Simulation summary

Crystal; Space group; Case; experimental value; Theory; Volume per atom [A^3/atom]
GeIn2O7Si; Cm; uniaxially strained by -1% along [100]; -; GGA-PBEsol; 12.4
baddeleyite-type TiO2; P21/c; -; volume = 8.68 Å³/atom (diffraction); DFT-LDA; 9.3
Cd3AsBi; Cmme; -; -; GGA-PBE; 29.8
wurtzite GaSb; P63mc; -; -; GGA-PBE; 30.0
Ag2NbO6Ta; R3; -; -; GGA-PBE; 12.5
BNbSn2; R3m; -; -; GGA-PBEsol; 18.6
Fe7Pt4Ni3; Pm; -; -; GGA-PBEsol; 12.3
Pt2Rh; Immm; -; -; PET-OMat-S (machine-learned potential); 15.1
GeMgO5Ti; Amm2; (100) plane strained biaxially by +3%; -; PET-OMat-S (machine-learned potential); 11.9
GeSi2O6; C222; +2% biaxial strain in the (100) plane; -; rigid-ion Morse (force field); 15.2
AgAl3CoNi; P3m1; -; -; GGA-PBE; 13.4
Cu2Ni; Fm-3m; -; -; GGA-PBEsol; 13.0
O6Pb2SSe; Pm; (010) plane strained biaxially by -1%; -; GGA-PBEsol; 14.8
h-BN; P6_3/mmc; pressurized to 3 GPa; BN (P63/mmc) at ambient pressure: volume = 9.04 Å³/atom (diffraction); rev-vdW-DF2; 8.4
beta-AlLi; -; (111) plane strained biaxially by +2%; -; GGA-PBEsol; 16.3
Au; -; -; volume = 16.88 Å³/atom (293 K, diffraction); optB88-vdW; 18.0
FeLa2O6Ti; P4/mmm; -; -; PET-OMat-S (machine-learned potential); 12.2
HfZrO4; Pmmn; -; -; SevenNet-0+D3(BJ) (machine-learned potential); 11.2
GeO4Si; I-4; (001) plane strained biaxially by -3%; -; CHGNet 0.3.0 (machine-learned potential); 15.2
Ag4Bi4SSe7; R3m; -; -; GGA-PBEsol; 23.5
InGaAl2N4; P-42m; -; -; GGA-PBE; 12.3
AlGa2P4Sb; P-4m2; -; -; PBEsol+D3(BJ); 22.0
AgSeTeTi; R3m; pressurized to 8 GPa; -; GGA-PBEsol; 19.2
Al2Ba3Si2; Immm; (100) plane strained biaxially by +3%; unstrained Al2Ba3Si2 (Immm): volume = 29.86 Å³/atom (diffraction); r2SCAN meta-GGA; 33.2